HSE06 run on trigonal BaCo₂F₆ (P3̄1m) finished: reflectivity R(λ = 589 nm) = 3.323 %, real part of the complex refractive index at 589 nm = 1.446, imaginary part of the refractive index at 589 nm = 0.000, real part of the complex refractive index at 193 nm = 1.509, imaginary part of the refractive index at 193 nm = 0.000
GW (G0W0@PBE) run on cubic Ba₂AlSbO₆ (Fm3̄m) finished: computed Eg (direct) = 3.324 eV
r²SCAN+D3(BJ) run on ZrMo2Se8 (P-3m1) finished: density ρ = 4.846 g/cc, average nearest-neighbor distance ⟨dNN⟩ = 2.325 Å, a = 7.570 Å, c-axis lattice parameter = 6.317 Å, average Zr-site bond length (6 nearest neighbors) = 2.642 Å
PBEsol run on monoclinic LaYTa₂O₈ (C2), (001) biaxial strain, ε = +2% finished: computed Eg (direct) = 4.152 eV
PET-MAD-S 1.6 (machine-learned potential) run on tetragonal Ti₅Pt₃ (P4̄m2) finished: Hill-averaged shear modulus GH = 73.46 GPa, VRH-averaged elastic modulus E = 192.4 GPa, elastic tensor component C11 = 283.1 GPa, elastic tensor component C12 = 105.3 GPa, elastic tensor component C13 = 110.7 GPa, elastic tensor component C33 = 298.6 GPa
PBEsol run on PbCl2-type cadmium fluoride finished: computed band gap Eg = 2.76 eV [measured: CdF2 (Fm-3m): optical gap = 8.0 eV (reflection spectroscopy)]
MACE-MPA-0+D3(BJ) (machine-learned potential) run on orthorhombic InAlS₂Se (Cmc2₁), (010) biaxial strain, ε = +3% finished: strain energy Es = 15.17 meV per atom, mean biaxial stress (tension positive) = 3.419 GPa
r2SCAN run on tetragonal MnAu₁₄Sn (P4/mmm) finished: density of states within about 0.4 eV of the Fermi energy = 0.331 states/eV per atom, spin polarization near EF = -2.91 %, largest on-site spin moment = 4.488 μ_B